Simulation summary

PBE gives diamond cubic Si a longitudinal wave velocity of the polycrystalline aggregate of 8.681 km/s, a S-wave velocity of the polycrystalline material of 5.241 km/s and a Debye temperature from elastic constants of 630.9 K. Experimentally, Si (Fd-3m) has a longitudinal speed of sound of 9 km/s (293 K), a transverse speed of sound of 5.4 km/s and a Debye temperature of 640 K (bulk value).
EAM (force field) gives Mo3Ni in Pm-3m a longitudinal wave velocity of the polycrystalline aggregate of 4.000 km/s, a S-wave velocity of the polycrystalline material of 1.815 km/s and a Debye temperature from elastic constants of 242.7 K.
EAM (force field) gives NiAg3 in Pm-3m a longitudinal wave velocity of the polycrystalline aggregate of 4.155 km/s, a S-wave velocity of the polycrystalline material of 2.019 km/s and a Debye temperature from elastic constants of 268.9 K.
PBEsol predicts that zinc-blende HgTe (using the CdTe cell parameters) (remark: doubtful) has a longitudinal wave velocity of the polycrystalline aggregate of 2.825 km/s, a S-wave velocity of the polycrystalline material of 1.283 km/s and a Debye temperature from elastic constants of 133.1 K. In experiments on unstrained HgTe (F-43m), the longitudinal speed of sound is 2.76 km/s (298 K) and the Debye temperature is 141 K (from elastic constants, from ultrasonic elastic constants).
PET-OMAD-S (machine-learned potential) gives Ag3Sn in Pm-3m a longitudinal wave velocity of the polycrystalline aggregate of 3.719 km/s, a S-wave velocity of the polycrystalline material of 1.508 km/s and a Debye temperature from elastic constants of 193.4 K.
PBEsol predicts that Sr2PbSnO6 in Fm-3m has a longitudinal wave velocity of the polycrystalline aggregate of 5.763 km/s, a S-wave velocity of the polycrystalline material of 3.175 km/s and a Debye temperature from elastic constants of 435.4 K.
PET-OMat-S (machine-learned potential) gives SrHfO3 in Pm-3m (using the SrRuO3 cell parameters) a longitudinal wave velocity of the polycrystalline aggregate of 7.267 km/s, a S-wave velocity of the polycrystalline material of 3.882 km/s and a Debye temperature from elastic constants of 556.1 K. Experimentally, unstrained SrHfO3 (orthorhombic perovskite, Pnma) has a longitudinal speed of sound of 6118 m/s (ceramic, 298 K, 91% dense, ultrasonic pulse-echo), a transverse speed of sound of 3531 m/s (ceramic, 298 K, 91% dense, ultrasonic pulse-echo) and a Debye temperature of 490 K (ceramic, from elastic constants, 91% dense, ultrasonic pulse-echo).
PBEsol predicts that ordered Sn0.2Si0.8C in Imm2 has a longitudinal wave velocity of the polycrystalline aggregate of 9.813 km/s, a S-wave velocity of the polycrystalline material of 6.086 km/s and a Debye temperature from elastic constants of 890.2 K.
rigid-ion Morse (force field) gives Ca2TiSnO6 in Fm-3m (remark: doubtful: the cell is unstable against strain in DFT) a longitudinal wave velocity of the polycrystalline aggregate of 7.941 km/s, a S-wave velocity of the polycrystalline material of 4.519 km/s and a Debye temperature from elastic constants of 650.8 K.
MACE-MPA-0 (machine-learned potential) predicts that NaCl-type CeS has a longitudinal wave velocity of the polycrystalline aggregate of 4.598 km/s, a S-wave velocity of the polycrystalline material of 2.669 km/s and a Debye temperature from elastic constants of 309.6 K.
r2SCAN predicts that MgTi2O4 in Fd-3m (remark: doubtful) has a longitudinal wave velocity of the polycrystalline aggregate of 7.967 km/s, a S-wave velocity of the polycrystalline material of 3.766 km/s and a Debye temperature from elastic constants of 569.1 K.
SevenNet-0 (machine-learned potential) predicts that vacancy-ordered double perovskite Rb2SnCl6 in Fm-3m has a longitudinal wave velocity of the polycrystalline aggregate of 1.755 km/s, a S-wave velocity of the polycrystalline material of 0.683 km/s and a Debye temperature from elastic constants of 72.75 K.
MACE-MPA-0+D3(BJ) (machine-learned potential) gives ZrSiO4 in F-43m a longitudinal wave velocity of the polycrystalline aggregate of 7.510 km/s, a S-wave velocity of the polycrystalline material of 2.629 km/s and a Debye temperature from elastic constants of 308.5 K. In experiments on ZrSiO4 (I41/amd), the Debye temperature is 718 K (single crystal, from elastic constants, mean sound speed from measured single-crystal elastic constants). In experiments on ZrSiO4 (zircon, I41/amd), the transverse speed of sound is 4.828 km/s (single crystal, 298 K, Hill average from single-crystal elastic constants, ultrasonic pulse). In experiments on ZrSiO4 (zircon, metamict), the longitudinal speed of sound is 8.308 km/s (single crystal, 298 K, metamict (radiation-damaged), Hill average from single-crystal elastic constants, ultrasonic pulse).
PET-OMAD-S (machine-learned potential) gives CaWO3 in Pm-3m a longitudinal wave velocity of the polycrystalline aggregate of 5.924 km/s, a S-wave velocity of the polycrystalline material of 2.300 km/s and a Debye temperature from elastic constants of 337.3 K.
PET-MAD-S 1.6 (machine-learned potential) predicts that rock-salt HfN in Fm-3m has a longitudinal wave velocity of the polycrystalline aggregate of 5.426 km/s, a S-wave velocity of the polycrystalline material of 3.076 km/s and a Debye temperature from elastic constants of 449.6 K. Measurements on it find a Debye temperature of 291 K (NaCl type, 298 K, diffraction, X-ray Debye-Waller factors).
r2SCAN predicts that rock-salt SnSe in Fm-3m has a longitudinal wave velocity of the polycrystalline aggregate of 4.002 km/s, a S-wave velocity of the polycrystalline material of 2.302 km/s and a Debye temperature from elastic constants of 252.9 K. Experimentally, SnSe (Pnma) has a longitudinal speed of sound of 2730 m/s (ultrasonic pulse echo), a transverse speed of sound of 1250 m/s (ultrasonic pulse echo) and a Debye temperature of 141 K (from elastic constants, ultrasonic pulse echo).
GFN1-xTB (tight binding) predicts that Ag in Fm-3m has a longitudinal wave velocity of the polycrystalline aggregate of 3.861 km/s, a S-wave velocity of the polycrystalline material of 1.510 km/s and a Debye temperature from elastic constants of 191.2 K. As measured, Ag (Fm-3m) has a longitudinal speed of sound of 3.65 km/s (polycrystal, 295 K), a transverse speed of sound of 1.61 km/s (polycrystal, 295 K) and a Debye temperature of 210 K (calorimetric, specific heat).
MACE-MPA-0 (machine-learned potential) gives CsCl-type LiHg in Pm-3m a longitudinal wave velocity of the polycrystalline aggregate of 2.386 km/s, a S-wave velocity of the polycrystalline material of 1.389 km/s and a Debye temperature from elastic constants of 173.5 K.
PET-MAD-S 1.6 (machine-learned potential) predicts that Cs2WCl6 in Fm-3m (using the Rb2WCl6 cell parameters) has a longitudinal wave velocity of the polycrystalline aggregate of 2.772 km/s, a S-wave velocity of the polycrystalline material of 1.411 km/s and a Debye temperature from elastic constants of 156.8 K.
PET-OMat-S (machine-learned potential) gives CaF2-type CoSi2 a longitudinal wave velocity of the polycrystalline aggregate of 7.554 km/s, a S-wave velocity of the polycrystalline material of 3.997 km/s and a Debye temperature from elastic constants of 568.5 K. As measured, CoSi2 (Fm-3m) has a Debye temperature of 520 K (calorimetric, low-temperature specific heat).
PET-OMat-S (machine-learned potential) gives CuSe in F-43m a longitudinal wave velocity of the polycrystalline aggregate of 3.811 km/s, a S-wave velocity of the polycrystalline material of 1.244 km/s and a Debye temperature from elastic constants of 153.5 K.
PBEsol gives Al4As3Sb in Amm2 a longitudinal wave velocity of the polycrystalline aggregate of 5.439 km/s, a S-wave velocity of the polycrystalline material of 3.054 km/s and a Debye temperature from elastic constants of 348.6 K.
SevenNet-0 (machine-learned potential) predicts that B2 AgMg in Pm-3m has a longitudinal wave velocity of the polycrystalline aggregate of 3.567 km/s, a S-wave velocity of the polycrystalline material of 1.422 km/s and a Debye temperature from elastic constants of 180.9 K.
vdW-DF-cx predicts that rock-salt ScN in Fm-3m has a longitudinal wave velocity of the polycrystalline aggregate of 9.903 km/s, a S-wave velocity of the polycrystalline material of 6.168 km/s and a Debye temperature from elastic constants of 902.9 K. In experiments on ScN (Fm-3m), the Debye temperature is 721 K.